First-principles data

ZrAuGe2 in P4/nmm / PBEsol / E_f -0.51 eV atom⁻¹
Ga2B4As3Sb3 in P3m1 / MACE-MPA-0 (machine-learned potential) / E_f 0.16 eV atom⁻¹
Li3InAl2Se6 in I-4 / HSE06 / computed lowest direct band-gap energy E_dir 3.373 eV
iridium trioxide (IrO3) in P6322 / HSE06 / computed energy gap 0.00 eV
TcAgF6 in R-3 / r2SCAN / mean atomic volume 14.4 Å³ per atom
Cr2Pt in Fd-3m / optPBE-vdW / bulk modulus 246 GPa
CoTeI in Pmmn, pressurized to 3 GPa / r2SCAN+rVV10 / lowest optical-branch frequency at the BZ center (negative for an imaginary mode) 55.57 cm-1
SrLaPt2Ga2 in P-3m1 / vdW-DF / electronic density of states near the Fermi level (within about 0.2 eV) 0.616 states/eV per atom
rocksalt yttrium mononitride, (001) biaxial strain, ε = +1% / PET-OMAD-S (machine-learned potential) / mean atomic volume 14.5 Å³ per atom; vs experiment: unstrained YN (Fm-3m): volume 14.50 Å³/atom (diffraction)
Cu2InGaSe2S2 in Fmm2 / r2SCAN / d_max from Se to its first coordination shell 2.590 angstrom
La2GaSn2Ge in P-6m2 / PBEsol / E_f -0.65 eV atom⁻¹
NaAgTiF6 in P312 / HSE06 (remark: doubtful) / harmonic mean of the directional hole effective masses 8.694 mₑ
PdAuAgCu in I-4m2 / r2SCAN / average nearest-neighbour interatomic distance 2.768 angstrom / cell parameter a 4.003 angstrom / lattice parameter c 7.646 angstrom / avg. NN distance at the Cu site (12 neighbors) 2.789 angstrom
Mg2BN2Br in C2/c, pressurized to 4 GPa / r2SCAN / cell parameter a 9.086 angstrom / cell parameter along the b axis 6.572 angstrom / lattice parameter c 6.279 angstrom / ρ 3.171 g/cm^3 / average nearest-neighbour interatomic distance 1.787 angstrom / d_min(B–first shell) 1.329 angstrom; vs experiment: Mg2BN2Br (C2/c): a = 9.151, b = 6.621, c = 6.476 Å (powder diffraction, on the paper's own axes); Mg2BN2Br (monoclinic) at ambient pressure: density 3.004 g/cm³ (powder, X-ray density)
ScIn2AlN4 in Cmmm / PBEsol (remark: without LO-TO splitting) / highest optical phonon frequency at Γ 649 cm-1
NaMnSb in P4/nmm, -1.5% uniaxial strain along [100] / B3LYP / Γ-point frequency of the computational cell's topmost phonon branch 199.6 cm-1 / highest spin magnetic moment among all atomic sites 4.508 Bohr magnetons / E_strained − E_unstrained 1.047 meV atom⁻¹ / uniaxial stress (+ tensile, − compressive) -0.815 GPa; vs experiment: unstrained NaMnSb (P4/nmm): ordered moment 4.08 μB (powder, for Mn, 24 K, neutron diffraction)
TaGeSi in Fdd2, in the MoGeSi lattice / PBEsol+SOC / electronic density of states near the Fermi level (within about 0.2 eV) 0.337 states/eV per atom
Zr3PtSe8 in P-3m1, pressurized to 1.5 GPa / optB86b-vdW / electronic density of states near the Fermi level (within about 0.4 eV) 0.190 states/eV per atom
Cs2HgTe in Fm-3m / PET-OMat-S+D3(BJ) (machine-learned potential) / mean atomic volume 44.1 Å³ per atom
Sn5Ge4Si3 in Cm / PET-OMat-S (machine-learned potential) / E_f 0.13 eV atom⁻¹
Hf2VSSe5 in P3m1, in the Hf2SnSSe5 lattice / LDA / electronic density of states near the Fermi level (within about 0.2 eV) 0.374 states/eV per atom / DOS spin polarization near EF 75.61 % / highest spin magnetic moment among all atomic sites 1.237 Bohr magnetons
In2PbGeTe2 in Cm, +3% biaxial strain in (001), no Poisson relaxation / rVV10 (remark: without LO-TO splitting) / highest optical phonon frequency at Γ 194 cm-1
magnesium metastannate (MgSnO3) in Amm2 / MS1 / mean atomic volume 16.9 Å³ per atom
Sn5PbSi4Ge2 in P1 / vdW-DF2 (remark: doubtful: it includes the strain energy of another functional's geometry) / enthalpy of mixing ΔH_mix from the Imm2 end members Sn3Si2Ge and Pb3Si2Ge 9.942 meV atom⁻¹